Computed values

Task: estimate the r2SCAN result for rhombohedral ordered In0.5Ga0.5P0.5Sb0.5 (R3m) (remark: doubtful: two programs disagree under PBEsol; metallic, and in good metals electrons carry most of the heat; the lattice part leaves out scattering by electrons, so may be too high).
Answer: mean lattice thermal conductivity at 300 K 10.02 W/(m K), lattice thermal conductivity across the c axis at 300 K 10.13 W/(m K), lattice thermal conductivity along the c axis at 300 K 9.806 W/(m K) and mean lattice thermal conductivity at 300 K with a single isotope of each element 10.09 W/(m K)

Q: What does PET-OMat-S (machine-learned potential) give for trigonal NaHf2N3 (P-3m1)?
A: The mean lattice thermal conductivity at 300 K is 15.49 W/(m K), the lattice thermal conductivity across the c axis at 300 K is 20.98 W/(m K), the lattice thermal conductivity along the c axis at 300 K is 4.501 W/(m K) and the mean lattice thermal conductivity at 300 K with a single isotope of each element is 15.62 W/(m K).

Q: What does rev-vdW-DF2 give for gray Se (+4.5% biaxial strain in the (0001) plane) (remark: doubtful: two programs disagree under rev-vdW-DF2)?
A: The mean lattice thermal conductivity at 300 K is 1.635 W/(m K), the lattice thermal conductivity across the c axis at 300 K is 0.747 W/(m K) and the mean lattice thermal conductivity at 300 K with a single isotope of each element is 1.663 W/(m K).
Experimentally, unstrained Se (gray, P3121) has a thermal conductivity of 1.31 W/(m K) (in the basal plane, 300 K). Experimentally, unstrained Se (hexagonal, P3121) has a thermal conductivity of 2.04 W/(m K) (298 K).

Q: What does PET-OMat-S (machine-learned potential) give for wurtzite-derived Mg2SbN3 (-0.8% uniaxial strain along [001])?
A: The mean lattice thermal conductivity at 300 K is 33.96 W/(m K) and the mean lattice thermal conductivity at 300 K with a single isotope of each element is 35.18 W/(m K).

Task: estimate the PET-OMAD-S+D3(BJ) (machine-learned potential) result for trigonal ordered Cd0.75Zn0.25S0.75Se0.25 (P3m1).
Answer: mean lattice thermal conductivity at 300 K 3.575 W/(m K), lattice thermal conductivity across the c axis at 300 K 3.840 W/(m K), lattice thermal conductivity along the c axis at 300 K 3.045 W/(m K) and mean lattice thermal conductivity at 300 K with a single isotope of each element 3.648 W/(m K)

Q: What does PET-OMat-S (machine-learned potential) give for trigonal Cd6SeTe5 (P3m1)?
A: The mean lattice thermal conductivity at 300 K is 3.214 W/(m K), the lattice thermal conductivity across the c axis at 300 K is 3.204 W/(m K), the lattice thermal conductivity along the c axis at 300 K is 3.235 W/(m K) and the mean lattice thermal conductivity at 300 K with a single isotope of each element is 3.252 W/(m K).

Task: estimate the PBEsol result for InSb (at 1 GPa).
Answer: mean lattice thermal conductivity at 300 K 13.98 W/(m K) and mean lattice thermal conductivity at 300 K with a single isotope of each element 14.07 W/(m K)
As measured, InSb (zincblende, F-43m) at ambient pressure has a thermal conductivity of 17 W/(m K) (298 K).

Q: What does r²SCAN+D3(BJ) give for 4H-SnS2?
A: The mean lattice thermal conductivity at 300 K is 10.93 W/(m K), the lattice thermal conductivity across the c axis at 300 K is 15.38 W/(m K), the lattice thermal conductivity along the c axis at 300 K is 2.037 W/(m K) and the mean lattice thermal conductivity at 300 K with a single isotope of each element is 11.18 W/(m K).
Measurements on SnS2 (P-3m1) find a thermal conductivity of 3.45 W/(m K) (nanostructure, 16 nm, in the basal plane, 295 K, microfabricated thermoelectric measurement platform).

Task: estimate the r2SCAN result for monoclinic ordered CdAs1.5P0.5 (C2).
Answer: mean lattice thermal conductivity at 300 K 3.688 W/(m K) and mean lattice thermal conductivity at 300 K with a single isotope of each element 3.719 W/(m K)

Q: What does PET-OMat-S (machine-learned potential) give for orthorhombic ordered Ga0.25Al0.75P0.5As0.5 (Amm2)?
A: The mean lattice thermal conductivity at 300 K is 34.86 W/(m K) and the mean lattice thermal conductivity at 300 K with a single isotope of each element is 35.41 W/(m K).

Q: What does PET-OMAD-S (machine-learned potential) give for orthorhombic ordered In0.5Ga0.5As0.5Sb0.5 (I212121)?
A: The mean lattice thermal conductivity at 300 K is 8.255 W/(m K) and the mean lattice thermal conductivity at 300 K with a single isotope of each element is 8.292 W/(m K).

Task: estimate the PBEsol result for AlGaSb2 (R3m) (4 + 4 superlattice).
Answer: mean lattice thermal conductivity at 300 K 25.62 W/(m K), lattice thermal conductivity across the c axis at 300 K 27.48 W/(m K), lattice thermal conductivity along the c axis at 300 K 21.91 W/(m K) and mean lattice thermal conductivity at 300 K with a single isotope of each element 26.10 W/(m K)

Q: What does PBEsol give for hexagonal ordered Zn0.75Cd0.25S (P63mc)?
A: The mean lattice thermal conductivity at 300 K is 15.16 W/(m K), the lattice thermal conductivity across the c axis at 300 K is 14.68 W/(m K), the lattice thermal conductivity along the c axis at 300 K is 16.13 W/(m K) and the mean lattice thermal conductivity at 300 K with a single isotope of each element is 16.07 W/(m K).

Task: estimate the PET-OMAD-S (machine-learned potential) result for half-Heusler TiCoSb (F-43m) (-3% uniaxial strain along [110]).
Answer: mean lattice thermal conductivity at 300 K 19.23 W/(m K) and mean lattice thermal conductivity at 300 K with a single isotope of each element 19.59 W/(m K)
Experimentally, unstrained TiCoSb (F-43m) has a thermal conductivity of 19 W/(m K) (polycrystal, 295 K).

Task: estimate the PET-OMat-S (machine-learned potential) result for Al2BP3 (P3m1) (at 1.5 GPa).
Answer: mean lattice thermal conductivity at 300 K 32.10 W/(m K), lattice thermal conductivity across the c axis at 300 K 31.89 W/(m K), lattice thermal conductivity along the c axis at 300 K 32.51 W/(m K) and mean lattice thermal conductivity at 300 K with a single isotope of each element 32.22 W/(m K)

Task: estimate the r2SCAN result for MgZnO2 (P63mc) (at 6 GPa).
Answer: mean lattice thermal conductivity at 300 K 39.24 W/(m K), lattice thermal conductivity across the c axis at 300 K 45.93 W/(m K), lattice thermal conductivity along the c axis at 300 K 25.87 W/(m K) and mean lattice thermal conductivity at 300 K with a single isotope of each element 43.21 W/(m K)